Calculated properties

MnNbSn2 (P21) by PET-OMat-S (machine-learned potential) => mean atomic volume 19.6 Å^3/atom
Pb2ZrTiO6 (P4mm) by SevenNet-l3i5 (machine-learned potential) => mean atomic volume 14.4 Å^3/atom
Ag2InGaS4 (I-4), -1.6% uniaxial strain along [001] by PET-OMat-S (machine-learned potential) => mean atomic volume 23.6 Å^3/atom
FeGaO₃ (R32, no. 155) by MACE-MPA-0 (machine-learned potential) => mean atomic volume 10.3 Å^3/atom
WMo₃S₈ (P-6m2, no. 187) by rev-vdW-DF2 => mean atomic volume 18.1 Å^3/atom
LaTi₃Si₄ (Pm, no. 6), biaxial ε_∥ = -3.6%, (010) plane by LDA => mean atomic volume 16.2 Å^3/atom
Ta₃VO₁₀ (Pm, no. 6) by PET-MAD-S 1.6 (machine-learned potential) => mean atomic volume 13.4 Å^3/atom
BaSc₂TiO₆ (R32, no. 155) by MACE-MPA-0+D3(BJ) (machine-learned potential) => mean atomic volume 13.3 Å^3/atom
PbCaRu2O6 (I-42m) by PBEsol (remark: doubtful) => mean atomic volume 11.6 Å^3/atom
Bi₂NClI₂ (P-4m2, no. 115) by PBEsol => mean atomic volume 28.1 Å^3/atom
rhombohedral Al₄C₃ (R-3m, no. 166), ε_[0001] = +3%, uniaxial by PBE+D3(BJ) => mean atomic volume 11.8 Å^3/atom [measured: unstrained Al4C3 (R-3m): volume = 11.42 Å³/atom (diffraction)]
PbAl₂ZrO₆ (P4/mmm, no. 123) by SCAN => mean atomic volume 10.1 Å^3/atom
Mg₂Cd₂SSeTe₂ (Pmm2, no. 25), biaxial ε_∥ = +1%, (001) plane by PBE => mean atomic volume 30.6 Å^3/atom
Al₃GaP₄ (P-43m, no. 215) by PBE => mean atomic volume 20.8 Å^3/atom
InAlN₂ (R3m, no. 160) by LAK => mean atomic volume 13.3 Å^3/atom
InHgB₂C₂ (P-3m1, no. 164) by rVV10 => mean atomic volume 13.3 Å^3/atom
LiAuO (Fddd, no. 70), ε_[100] = -1.5%, uniaxial by MACE-MPA-0 (machine-learned potential) => mean atomic volume 13.2 Å^3/atom
In3Sb (Fm-3m) by PET-OMAD-S (machine-learned potential) => mean atomic volume 26.1 Å^3/atom
antifluorite Ir₂P by LDA => mean atomic volume 13.9 Å^3/atom [measured: volume = 14.19 Å³/atom (diffraction)]
Pt₃Bi₂Se₂ (I2₁3, no. 199), ε_[110] = -1%, uniaxial by PBE => mean atomic volume 23.3 Å^3/atom
Fe₃CoB₂ (Fmm2, no. 42) by PBEsol => mean atomic volume 8.6 Å^3/atom
Al₄C₂Sn (R3m, no. 160) by LDA => mean atomic volume 15.1 Å^3/atom
Al₄Sb₃As (P-43m, no. 215) by MACE-MPA-0 (machine-learned potential) => mean atomic volume 28.1 Å^3/atom
CoNi₂Si₆ (Immm, no. 71) by PBE => mean atomic volume 13.2 Å^3/atom
Ge9Si (R3m), -3.6% biaxial strain in the (0001) plane by GFN1-xTB (tight binding) => mean atomic volume 23.1 Å^3/atom
GdCu₄Ga₄Al₄ (I4/mmm, no. 139) by PBE+U => mean atomic volume 15.7 Å^3/atom
orthorhombic La₂Ti₂O₇ (Cmc2₁, no. 36), biaxial ε_∥ = +2%, (001) plane by PBEsol => mean atomic volume 12.7 Å^3/atom [measured: unstrained La2Ti2O7 (P21): volume = 12.65 Å³/atom (diffraction)]
TiNbO4 (Cmmm) by MACE-MPA-0 (machine-learned potential) => mean atomic volume 11.5 Å^3/atom
RuNiSi₂ (P2₁, no. 4) by PBE => mean atomic volume 12.4 Å^3/atom
Ru₄SiGe (P-6m2, no. 187) by SevenNet-l3i5 (machine-learned potential) => mean atomic volume 13.7 Å^3/atom
zinc-blende AlN by PBE => mean atomic volume 10.6 Å^3/atom [measured: AlN (P63mc): volume = 10.43 Å³/atom (diffraction)]
B20 MnSi, biaxial ε_∥ = -0.5%, (001) plane by PBEsol => mean atomic volume 11.1 Å^3/atom [measured: unstrained MnSi (P213): volume = 11.84 Å³/atom (diffraction)]